NbCo2 in Fd-3m, #227 ((111) biaxial strain, ε = -1%) was studied in DFT (PBEsol), where its unit-cell edge length a equals 6.608 Å, its crystal density equals 9.705 g/cm³, its average nearest-neighbour interatomic distance equals 2.462 Å, its min. Co–1NN distance equals 2.323 Å, its longest Co–X distance (X = first-shell neighbor) equals 2.350 Å and its perpendicular strain ε_⊥ along the (111) normal equals 0.727 %. When unstrained NbCo2 (C15 Cu2Mg type, Fd-3m) is measured, a = 6.758 Å.
MnNbSi2 in P21, #4 was studied in DFT (PBEsol), where its unit-cell edge length a equals 4.751 Å, its unit-cell edge length b equals 4.806 Å, its c equals 4.772 Å, its crystal density equals 6.223 g/cm³, its average nearest-neighbour interatomic distance equals 2.383 Å and its conventional unit cell angle β equals 91.89 deg.
Ti3VO8 in P-4m2, #115 was studied in DFT (PBE), where its unit-cell edge length a equals 3.781 Å, its c equals 9.620 Å, its crystal density equals 3.894 g/cm³, its average nearest-neighbour interatomic distance equals 1.934 Å, its min. V–1NN distance equals 1.923 Å and its longest V–X distance (X = first-shell neighbor) equals 1.950 Å.
Within DFT (PBE), ordered Cd0.25Zn0.75 in Pmm2, #25 is found to have a unit-cell edge length a of 2.994 Å, a unit-cell edge length b of 4.344 Å, a c of 5.327 Å, a crystal density of 7.395 g/cm³ and an average nearest-neighbour interatomic distance of 2.757 Å.
Within DFT (PBE), TaVSe5 in I4mm, #107 (external pressure of 2 GPa) is found to have a unit-cell edge length a of 6.638 Å, a c of 11.35 Å, a crystal density of 4.162 g/cm³, an average nearest-neighbour interatomic distance of 2.329 Å, a min. Se–1NN distance of 2.269 Å and a longest Se–X distance (X = first-shell neighbor) of 2.457 Å.
TaPtS4 in P2/m, #10 was studied in PBE+D3(BJ), where its unit-cell edge length a equals 5.487 Å, its unit-cell edge length b equals 3.498 Å, its c equals 5.979 Å, its crystal density equals 7.297 g/cm³, its average nearest-neighbour interatomic distance equals 2.427 Å and its conventional unit cell angle β equals 90.48 deg.
Pb3Ti2SnO9 in P4mm, #99 was studied in DFT (r2SCAN), where its unit-cell edge length a equals 3.961 Å, its c equals 12.44 Å, its crystal density equals 8.337 g/cm³, its average nearest-neighbour interatomic distance equals 2.056 Å, its min. Ti–1NN distance equals 1.799 Å and its longest Ti–X distance (X = first-shell neighbor) equals 2.255 Å.
TaCrN2 in P-6m2 (at 6 GPa) was studied in DFT (r2SCAN), where its unit-cell edge length a equals 2.849 Å, its c equals 5.405 Å, its crystal density equals 11.40 g/cm³, its average nearest-neighbour interatomic distance equals 2.104 Å and its Cr-site bond length averaged over the 6 nearest neighbours equals 2.079 Å.
ordered Mg0.4Zn0.6O in Imm2, #44 ((010) biaxial strain, ε = +1.2%) was studied in DFT (PBEsol), where its unit-cell edge length a equals 3.271 Å, its unit-cell edge length b equals 15.91 Å, its c equals 4.613 Å, its crystal density equals 4.492 g/cm³, its average nearest-neighbour interatomic distance equals 1.978 Å and its min. Zn–1NN distance equals 1.973 Å.
Within DFT (PBEsol), NaMnH3 in Pm-3m (+1.5% biaxial strain in the (111) plane) (remark: not the ground state) is found to have a unit-cell edge length a of 3.720 Å, a crystal density of 2.613 g/cm³, an average nearest-neighbour interatomic distance of 2.010 Å, a min. H–1NN distance of 1.860 Å, a longest H–X distance (X = first-shell neighbor) of 1.860 Å and a perpendicular strain ε_⊥ along the (111) normal of -0.824 %.
Within DFT (PBE), ordered Zr0.5Ti0.5O2 in I-4m2, #119 ((001) biaxial strain, ε = +3%) is found to have a unit-cell edge length a of 4.037 Å, a c of 9.900 Å, a crystal density of 4.181 g/cm³, an average nearest-neighbour interatomic distance of 2.010 Å, a min. Ti–1NN distance of 1.962 Å and a longest Ti–X distance (X = first-shell neighbor) of 2.045 Å. As measured, unstrained Zr0.5Ti0.5O2 (orthorhombic, Pbcn) has a density of 5.15 g/cm³ (theoretical density from unit cell).
A nanosheet of ordered WS0.5Se1.5 (uniaxial ΔL/L_0 = +1.6% along the in-plane direction orthogonal to a shortest lattice vector) was studied in DFT (r2SCAN), where its unit-cell edge length a equals 3.272 Å, its unit-cell edge length b equals 5.772 Å, its average nearest-neighbour interatomic distance equals 2.476 Å, its thickness d from the bottommost to the topmost atom equals 3.364 Å, its min. Se–1NN distance equals 2.529 Å and its longest Se–X distance (X = first-shell neighbor) equals 2.559 Å.
Within DFT (PBE), Zr4Mn2In5 in P2/m, #10 is found to have a unit-cell edge length a of 7.580 Å, a unit-cell edge length b of 3.361 Å, a c of 9.126 Å and a conventional unit cell angle β of 95.10 deg.
Hf2ZrTiO8 in Pmm2, #25 (external pressure of 4.5 GPa) was studied in DFT (PBEsol), where its unit-cell edge length a equals 3.504 Å, its unit-cell edge length b equals 7.014 Å, its c equals 5.099 Å, its crystal density equals 8.269 g/cm³, its average nearest-neighbour interatomic distance equals 1.996 Å and its min. O–1NN distance equals 1.926 Å.
InGa2N3 in Cm (-2% uniaxial strain along [010]) was studied in DFT (PBEsol), where its unit-cell edge length a equals 14.50 Å, its unit-cell edge length b equals 3.216 Å, its c equals 6.605 Å, its crystal density equals 6.558 g/cm³, its average nearest-neighbour interatomic distance equals 1.973 Å and its min. In–1NN distance equals 2.113 Å.
rock salt YSe (external pressure of 1 GPa) was studied in DFT (PBEsol), where its unit-cell edge length a equals 5.671 Å, its crystal density equals 6.115 g/cm³, its average nearest-neighbour interatomic distance equals 2.835 Å, its min. Y–1NN distance equals 2.835 Å, its longest Y–X distance (X = first-shell neighbor) equals 2.835 Å and its relative volume change equals -1.113 %. In experiments on YSe (Fm-3m) at ambient pressure, a = 5.75 Å (diffraction).